## triclinic VSn [No. 2]
r²SCAN results
V/N: 18.8 Å³/atom

## trigonal In5BiSe [No. 150]
r²SCAN+rVV10 results
V/N: 29.2 Å³/atom

## orthorhombic Ti3MoN5 [No. 51]
r²SCAN results
V/N: 10.3 Å³/atom

## perovskite CaTcO3
r²SCAN results
V/N: 11.6 Å³/atom
lab value: volume 11.56 Å³/atom (293 K, diffraction)

## rhombohedral ZnMn2WO6 [No. 146]
r²SCAN+U+rVV10 results
V/N: 11.2 Å³/atom

## monoclinic TaRu [No. 10]
r²SCAN results
V/N: 15.8 Å³/atom
lab value: TaRu (P4/mmm): volume 15.37 Å³/atom (diffraction)

## Cu5InO4 [P2/c]
r²SCAN results
V/N: 12.8 Å³/atom

## hexagonal YRhOsS5 [No. 186]
r²SCAN+rVV10 results
V/N: 19.3 Å³/atom

## VSbF8 [P-1]
r²SCAN+rVV10 results
V/N: 13.3 Å³/atom

## monoclinic Au2Sc2SnS4 [No. 8]
r²SCAN+rVV10 results
V/N: 20.6 Å³/atom

## orthorhombic SO [No. 20]
r²SCAN+rVV10 results
V/N: 16.5 Å³/atom

## cubic Cr6TcOs [No. 200]
r²SCAN results
V/N: 12.6 Å³/atom

## rhombohedral PrNi3 [No. 166]
r²SCAN results
V/N: 14.9 Å³/atom

## hexagonal Ba2NbMoO6 [No. 194]
HSE results
V/N: 13.9 Å³/atom

## monoclinic NdFeC2 [No. 9]
r²SCAN results
V/N: 13.3 Å³/atom

## Ti2SiO6 [P42/mnm]
r²SCAN+U results
V/N: 9.5 Å³/atom

## RhZrTe4 [P-3m1]
r²SCAN+rVV10 results
V/N: 27.4 Å³/atom

## tetragonal FeIn2Si [No. 129]
r²SCAN results
V/N: 18.2 Å³/atom

## rhombohedral CaY3H6 [No. 166]
r²SCAN results
V/N: 14.3 Å³/atom

## monoclinic Ir3O5 [No. 6]
r²SCAN results
V/N: 10.9 Å³/atom

## triclinic CaB2TeO6 [No. 2]
r²SCAN results
V/N: 12.6 Å³/atom

## trigonal FeSc2TaS6 [No. 149]
r²SCAN+rVV10 results
V/N: 19.5 Å³/atom

## monoclinic BiScS2 [No. 15]
r²SCAN+rVV10 results
V/N: 24.4 Å³/atom

## orthorhombic TaN2 [No. 54]
r²SCAN results
V/N: 9.9 Å³/atom